Experiment gives Li2CdSnSe4 (Pna21) a band gap of 2.2 eV (powder, diffuse reflectance). Within HSE06, Li2CdSnSe4 (Pna21) is found to have a theoretical minimum direct band gap of 2.51 eV.
Within r2SCAN+rVV10, orthorhombic AlY$_{3}$Se$_{6}$ (Cmc2$_{1}$) is found to have an elastic shear modulus of 28 GPa and a tensile modulus of 74 GPa.
Within r2SCANh, triclinic RuHg$_{7}$Ag$_{16}$Si$_{8}$O$_{32}$ (P1) (remark: the magnetic order is undecided) is found to have a largest site-resolved magnetic moment of 1.79 Bohr magnetons and a saturation magnetisation μ_0M_s of 0.05 T.
orthorhombic NiFeSi (Pnma) was studied in r2SCAN, where its E$_{f}$ equals -0.35 eV/atom.